Calculated properties

Crystal  Space group  System  Method  Result  experiment
Y3Hf2N4 (yttrium hafnium nitride)  C2/m  -  the bands' velocities (r²SCAN, with PBEsol's spin-orbit correction)  plasma energy in r2SCAN, with any correction for spin-orbit coupling 2.77 eV  -
ordered Ba0.25Sr0.75TiO3  I4mm  -  HSE06  density 5.38 g/cm³; energy above competing phases 5 meV/atom  -
MgHg2Cd2Te5  Cm  -  r²SCAN  net magnetic moment 0.00 μB/atom  -
ferrous tungstate  P-1  -  r²SCAN+U  density 7.45 g/cm³; energy above competing phases -79 meV/atom  FeWO4 (ferberite, P2/c): density 7.51 g/cm³
Cu2GeTeS2  Cc  -  HISS  computed band gap by HISS 0.77 eV; computed excess of the least direct gap over the band gap by HISS 0.00 eV  -
GaCuLaSrO5  Cc  gap: G0W0, wavelength: 248, period: 100, width: 30, height: 150  r²SCAN with the gap of VASP's G0W0 from r²SCAN, with independent particles  film's refractive index n at 248 nm 2.11; film's extinction coefficient k at 248 nm 0.20  -
InZn2PN4  Pmn21  -  AMSET without the carriers' screening of phonons (r²SCAN's bands fitted to HSE06's, with spin-orbit coupling)  share of polar phonons in the pure crystal's scattering of electrons at 900 K 95 %; ratio of the best axis's peak power factor with electrons at 900 K by AMSET to the worst axis's at that doping 1.4; peak power factor with electrons at 900 K by AMSET along the best axis 4.9 μW/(cm K²); conductivity with 10¹⁹ electrons per cm³ at 900 K by AMSET 41 S/cm; mobility with 10¹⁹ electrons per cm³ at 900 K by AMSET 26 cm²/(V s)  -
alpha-Ta5Si3  I4/mcm  -  r²SCAN  volume 15.8 Å³/atom  volume 15.44 Å³/atom (diffraction)